## Hf2Sn3Se10 [P-3m1]
M08-SO results
theoretical minimum direct band gap: 3.435 eV

## LiNb13O33 [C2/m]
HISS results
theoretical minimum direct band gap: 4.482 eV
orientationally averaged effective hole mass (harmonic average): 6.955 m0

## CIN [Pmmn], at 1.5 GPa
DD-r2SCANH results
theoretical minimum direct band gap: 6.337 eV

## MgIn2SiN4 [I-42m], +2.4% equibiaxial strain in (001), other strain components zero
r²SCAN results
theoretical minimum direct band gap: 1.675 eV

## BaCuPSe4 [I-4], fixed BaCuPS4 cell
HSE06 results
theoretical minimum direct band gap: 2.361 eV

## Ga2Al2PAs3 [P3m1]
HSE06 results
theoretical minimum direct band gap: 1.892 eV
orientationally averaged effective hole mass (harmonic average): 0.236 m0

## HgO [P3221], +1% strain applied along the [11-20] axis
HSE06+D3 results
theoretical minimum direct band gap: 2.827 eV
strain energy E_s: 0.102 meV atom⁻¹
applied uniaxial stress (σ > 0 for tension): 0.335 GPa

## LaGaOSe2 [P4/nmm]
PBE0 results
theoretical minimum direct band gap: 2.570 eV

## vacancy-ordered double perovskite Cs2TeBr6 [Fm-3m], +1.5% [001] uniaxial strain, lateral dimensions fixed
r²SCAN results
theoretical minimum direct band gap: 2.499 eV

## rhombohedral BiAlO3 [R3c]
HSE06 results
theoretical minimum direct band gap: 4.073 eV

## β-Li3PO4, -3% strain applied along the [100] axis
PBEsol results
theoretical minimum direct band gap: 6.042 eV
experiment: unstrained Li3PO4 (γ, Pnma): band gap = 8.0 eV (single crystal)

## In7GaSe4S4 [P3m1]
GW (G₀W₀@PBEsol) results
theoretical minimum direct band gap: 1.376 eV

## C10H10Fe [P21/c]
LDA results
theoretical minimum direct band gap: 2.527 eV

## Ti2FePdSb2 [I-42d], at 2.5 GPa
HSE06 results
theoretical minimum direct band gap: 1.367 eV

## Mn4Si7 [P-4c2], -1.6% uniaxial strain along [001]
TM results
remark: doubtful: the cell isn't fully relaxed
theoretical minimum direct band gap: 0.942 eV
experiment: Mn4Si7 (P-4c2): smallest direct gap = 0.9 eV (film, optical absorption)

## HfZr3S6Se2 [R-3m], fixed TiZr3S6Se2 cell
HSE06 results
theoretical minimum direct band gap: 0.696 eV